compound & space group & case & functional & remark & result & measured \\
\hline
InSbSe & Pnma & - & r²SCAN & - & density 5.68 g/cm³; energy above competing phases -18 meV/atom; cohesive energy 2.96 eV/atom & - \\
Al$_{2}$SrTe$_{2}$Se$_{2}$ & Cccm, No. 66 & - & r2SCAN+rVV10 & - & theoretical band gap 2.52 eV & - \\
CaY2Te3 & P-3m1 & neutral Te vacancy, Te-rich & r2SCAN+rVV10 & - & formation energy 3.77 eV & - \\
Ba4CoRe2O12 & R-3m & - & r²SCAN & the magnetic order is undecided & magnetic moment 0.16 μB per atom & saturation moment per atom 0.08421 μB (powder, 1.8 K, SQUID saturation magnetization) \\
Cu$_{3}$Pd$_{2}$ & R$\bar{3}$m, No. 166 & - & r²SCAN & - & formation energy -0.06 eV per atom & - \\
NaCs2AsBr6 & #225 & hydrogen at an interstitial site (H(i)) & the study of a defect (r2SCAN+rVV10, against HSE06's band edges) & - & defect's formation energy in mid-gap, under the growth that favours it 1.62 eV & - \\
Tl$_{3}$CdBa & I4mm, No. 107 & - & r²SCAN & - & bulk modulus 32 GPa & - \\
AuPd$_{2}$Hf$_{2}$ & Cmcm, No. 63 & (010) surface plane & r²SCAN & - & surface energy 1.65 J/m² & - \\
LiIn & Fd-3m & - & r²SCAN & - & shear modulus 17 GPa; Young's modulus 45 GPa & - \\
La4Ti3O12 & R-3 & - & r²SCAN & - & depth of the self-trapped electron's level 1.27 eV; electron self-trapping energy 0.50 eV; depth of the level of an electron self-trapped on Ti 1.27 eV & - \\
beta-rubidium carbonate & - & - & HSE & - & theoretical least direct gap 5.05 eV & - \\
Fe3NiSi & P213 & - & r²SCAN & - & shear modulus 83 GPa; Young's modulus 217 GPa & - \\
IrTi$_{15}$Si$_{16}$ & Cm, No. 8 & - & r²SCAN & - & volume 14.7 Å³ per atom & - \\
KAg2SbS4 & I-42m & - & r²SCAN & - & electronic permittivity by r2SCAN 6.07 & - \\
Ag$_{3}$Zr$_{2}$ & P4/nmm, No. 129 & (001) surface plane & r2SCAN+rVV10 & - & work function 4.47 eV & - \\
Mg2ZnO3 & P-3m1 & - & a fit to the RPA's screening (on r2SCAN's bands) & - & inverse range of the screening 1.48 Å⁻¹ & - \\